Computed values

[HSE06 hybrid DFT] alpha-NaCoO2, +1% axial strain in the [1-100] direction: calculated minimum direct band gap = 4.241 eV
[Stillinger-Weber (force field)] Cd3Hg3S5Se (Cm, no. 8): lowest zone-center optical phonon frequency (negative if imaginary) = 51.50 cm-1
[r2SCAN+D3(BJ)] bulk Janus 3R-MoSSe, (0001) in-plane biaxial strain of -3%: calculated band gap = 1.06 eV; vs experiment: MoSSe (P3m1): optical gap 1.68 eV (film, 1 layer, photoluminescence)
[DFT-LDA] V3Sb2Se3 (P-62m, no. 189), +2.4% [0001] uniaxial strain, lateral dimensions fixed: magnetic moment per atom = 0.45 μ_B/atom
[MACE-MPA-0 (machine-learned potential)] Ti3Nb2C2N3 (R3m, no. 160), (0001) in-plane biaxial strain of +0.75%: E_strained − E_unstrained = 1.720 meV/atom, mean in-plane stress σ∥ (positive = tensile) = 3.530 GPa
[HSE06 hybrid DFT] GaYBN3 (P3m1, no. 156): calculated minimum direct band gap = 2.256 eV
[PBE+D3(BJ)] MoReS4 (Pmma, no. 51), +3% axial strain in the [010] direction: longest center-to-vertex distance in the S coordination polyhedron = 2.426 Å, average strain perpendicular to the loading direction = -0.772 %
[PET-OMAD-S (machine-learned potential)] MgCd2ZnTe4 (Cm, no. 8), (001) in-plane biaxial strain of +2%: E_strained − E_unstrained = 4.144 meV/atom, mean in-plane stress σ∥ (positive = tensile) = 1.016 GPa
[GW (G₀W₀@PBE)] LaScO3 (P3m1, no. 156): calculated minimum direct band gap = 5.452 eV; vs experiment: LaScO3 (Pnma): band gap 6.0 eV (onset of optical conductivity)
[HSE06@PBE] cubic K3Sb (Fm-3m, no. 225), under 4 GPa: calculated minimum direct band gap = 2.688 eV; vs experiment: K3Sb (cubic, Fm-3m): band gap 1.4 eV (p-type photocathode)
[DFT-LDA] NiCuAl2 (P4/mmm, no. 123), (110) in-plane biaxial strain of -4.5%: average volume per atom = 11.1 Å³ per atom
[r2SCAN meta-GGA] δ-TiN: density of electronic states g(E) within roughly 0.2 eV on either side of the Fermi level = 0.408 states/eV per atom, ⟨vF⟩ = 7.307 10⁵ m/s
[HSE06 hybrid DFT] Pb4SnS5 (I4/mmm, no. 139), under 2 GPa: calculated minimum direct band gap = 0.332 eV
[revPBE] NbWTi2O8 (Imm2): density of electronic states g(E) within roughly 0.4 eV on either side of the Fermi level = 0.596 states/eV per atom
[PET-OMat-S (machine-learned potential)] SnBi2Se2S (Imm2, no. 44), -0.5% axial strain in the [010] direction: average volume per atom = 27.0 Å³ per atom
[MACE-MPA-0 (machine-learned potential)] wurtzite GaAs (P63mc), +1% biaxial strain in the (10-10) plane (remark: without LO-TO splitting): highest Γ-point phonon frequency = 242 cm-1; vs experiment: GaAs (P63mc): highest zone-centre phonon 267 cm⁻¹ (nanostructure, Raman scattering at room temperature)